First-principles data

cubic CoRuMgGe (F-43m) | r2SCAN+rVV10 | mean atomic volume 13 A^3/atom
monoclinic Sc4SbTeS2 (P2/m) | r²SCAN | mean atomic volume 21 A^3/atom
cubic MoLuRa2O6 (Fm-3m) | GGA-PBEsol | mean atomic volume 15 A^3/atom
Pt4AgPdGe2 (Cm) | r²SCAN | mean atomic volume 16 A^3/atom
orthorhombic Al3NiFe4 (Cmmm) | DFT-LDA (remark: doubtful) | mean atomic volume 11 A^3/atom
BaIn2Te4 (P4/nbm) | PET-OMat-S (machine-learned potential) | mean atomic volume 39 A^3/atom
orthorhombic Os2FeZrB2 (Cmmm) | MS-B86bl | mean atomic volume 12 A^3/atom
cubic AlLuF6 (Fm-3m) | SevenNet-0 (machine-learned potential) | mean atomic volume 15 A^3/atom
rhombohedral Ru2Ba6N6O (R-3) | HISS (remark: doubtful) | mean atomic volume 21 A^3/atom
tetragonal B2CSe (I-42d) | HSE | mean atomic volume 10 A^3/atom
orthorhombic CuAgBaSe2 (Cmme) | DFT-LDA | mean atomic volume 22 A^3/atom
monoclinic WCaBa2O6 (C2/m) | r²SCAN | mean atomic volume 15 A^3/atom [measured: WCaBa2O6 (I4/m): volume = 14.81 Å³/atom (diffraction)]
ScPd (Cmcm) | r2SCAN+D3(BJ)-ATM | mean atomic volume 18 A^3/atom [measured: ScPd (Pm-3m): volume = 17.69 Å³/atom (diffraction)]
orthorhombic K3H2F (Immm) | SevenNet-l3i5 (machine-learned potential) | mean atomic volume 22 A^3/atom
HfNiGe2 (P4/nmm) | MACE-MPA-0 (machine-learned potential) | mean atomic volume 16 A^3/atom
tetragonal RuTa | MACE-MPA-0 (machine-learned potential) | mean atomic volume 16 A^3/atom [measured: volume = 15.96 Å³/atom (diffraction)]
tetragonal InAuNi2 (I-4m2) | GGA-PBEsol | mean atomic volume 14 A^3/atom
full-Heusler AlCo2Mn | r²SCAN | mean atomic volume 11 A^3/atom
tetragonal SnLa6Mg (P4/mmm) | OFR2 | mean atomic volume 32 A^3/atom
tetragonal AlCuNi2 (I4/mmm) | r²SCAN | mean atomic volume 11 A^3/atom
monoclinic Al2In2Au2AgCuTe8 (C2) | LC-ωPBE | mean atomic volume 30 A^3/atom
RbLi2Br3 (Immm) | HSE | mean atomic volume 28 A^3/atom
tetragonal Cu2NiMn (I-4m2) | PET-OMat-S (machine-learned potential) | mean atomic volume 12 A^3/atom
orthorhombic CuPd2Pt (Cmcm) | r2SCAN+D3(BJ) | mean atomic volume 14 A^3/atom
hexagonal Cu5Au (P-62m) | PET-MAD-S 1.6 (machine-learned potential) | mean atomic volume 13 A^3/atom
hexagonal GaRhLa (P63/mmc) | r²SCAN | mean atomic volume 22 A^3/atom
η-Sn4Au (Ccce) | r2SCAN+D3(BJ)+SOC | mean atomic volume 25 A^3/atom [measured: Sn4Au (Aea2): volume = 24.84 Å³/atom (diffraction)]
orthorhombic LiRbH2Br4 (I222) | PET-MAD-S 1.6 (machine-learned potential) | mean atomic volume 27 A^3/atom
monoclinic AlInS3 (C2/m) | optPBE-vdW | mean atomic volume 24 A^3/atom
tetragonal Cd2Mg2S2TeSe (P4/mmm) | r2SCAN+D3(BJ) | mean atomic volume 22 A^3/atom
orthorhombic AgAu3 (Cmmm) | GGA-PBEsol | mean atomic volume 17 A^3/atom
cubic V3Te (Pm-3n) | GGA-PBEsol | mean atomic volume 14 A^3/atom